Simulation summary

Crystal  Space group  Case  Theory  Remark  Result  measured
2H-tungsten(IV) selenide  -  -  PBEsol on HSE06 bands+SOC  -  electron mobility at 300 K (in the basal plane) 202.9 cm²/(V s); hole mobility at 300 K (mean over directions) 447.1 cm²/(V s); hole mobility at 300 K (in the basal plane) 507.2 cm²/(V s); hole mobility at 300 K (along c) 327.1 cm²/(V s)  electron mobility 100 cm²/(V s) (2H, in the basal plane, Hall mobility, n-type), hole mobility 80 cm²/(V s), hole mobility 178 cm²/(V s) (4.3e+16 carriers per cm³, in the basal plane, 295 K, Hall mobility, van der Pauw Hall effect), hole mobility 200 cm²/(V s) (single crystal, 1e+17 carriers per cm³, p-type, as-grown)
Mg2HgZn2Se5  I-4m2  at 2 GPa  r²SCAN  -  volume 24.6 Å³/atom  -
hafnium(IV) telluride  I4/mmm, #139  -  LDA  doubtful: it includes the strain energy of another functional's geometry  formation energy -0.22 eV/atom  -
LaGaSe₂  Pmn2₁, #31  -  AM05  -  mean electron effective mass 0.53 m_e  -
4H-zinc(II) sulfide  -  +1.6% strain applied along the [0001] axis  r²SCAN  -  mean transverse strain -0.382 %  -
VRhSb  F4̄3m, #216  P = 2.5 GPa  PBEsol+DMFT  -  largest lasting moment of a d shell in the paramagnet 1.190 μB; largest instantaneous moment of a d shell 2.213 μB; mass enhancement of the quasiparticles 2.089  -
AgScIrPt  F4̄3m, #216  -  PBEsol  -  lowest optical phonon at the zone centre (negative if imaginary) 101.9 cm⁻¹  -
AuSiP₂  P4̄m2, #115  -  revTPSS  -  formation energy 0.00 eV/atom  -
L12 VRh₃  -  -0.75% strain applied along the [111] axis  HSE06  -  volume 13.1 Å³/atom  unstrained VRh3 (Pm-3m): volume 13.55 Å³/atom (diffraction)
W₃Rh₅  Amm2, #38  -  HSE06  -  formation energy -0.25 eV/atom  -
fluorite-type platinum dialuminide  -  -1.2% strain applied along the [001] axis  PET-OMAD-S (machine-learned potential)  without LO-TO splitting  highest zone-center phonon frequency 306 cm-1  -
WV₃N₄  Pmm2, #25  keeping the WMo₃N₄ lattice  PBEsol+DMFT  -  largest lasting moment of a d shell in the paramagnet 0.137 μB; largest instantaneous moment of a d shell 1.728 μB; mass enhancement of the quasiparticles 1.261  -
W₅Cu  P4/mmm, #123  -  r²SCAN  -  phonon-limited resistivity at 300 K 26.8 μΩ cm  -
titanium(II) sulfide  P6₃/mmc, #194  -  HISS  -  volume 14.3 Å³/atom  volume 15.18 Å³/atom (diffraction)
HfPt2Ni  P4/mmm  -  WC  -  density of states within about 0.4 eV of the Fermi level 0.286 states/eV per atom  -
Sr₅MgS₆  C2/m, #12  +2.4% strain applied along the [010] axis  HSE06+BSE  -  refractive index at 589 nm with excitons 2.372  -
Pb4CdTe5  R-3m  -  PBEsol  -  mean electron effective mass 0.13 m_e  -
WMoRu4Rh2  Amm2  -  r²SCAN  -  density 13.21 g/cm³; mean distance to the nearest neighbour 2.669 Å; lattice constant a 4.342 Å; lattice constant b 5.474 Å; lattice constant c 9.414 Å; mean distance from the Rh site to its 12 nearest neighbours 2.711 Å  -
CuZn2AlTe4  I-42m  -  PBEsol  -  lowest optical phonon at the zone centre (negative if imaginary) 55.76 cm⁻¹  -
Sc2B3N5  I-4m2  at 2 GPa  LDA  -  volume 8.4 Å³/atom  -
Rh₄Fe  I4/m, #87  -  PBEsol  not the ground state  net magnetic moment 0.61 μB/atom  -
molybdenum monophosphide  Pnma, #62  -  HSE06  -  calculated band gap 0.00 eV  MoP (P-6m2): band gap 0 eV (a metal, no gap)
ordered Cd₀.₆Zn₀.₄S₀.₂Te₀.₈  R3m, #160  -  N12  -  mean electron effective mass 0.08 m_e  -
AgTlSe₂O₈  C2/m, #12  -  r2SCAN0  -  calculated smallest direct gap 2.777 eV  -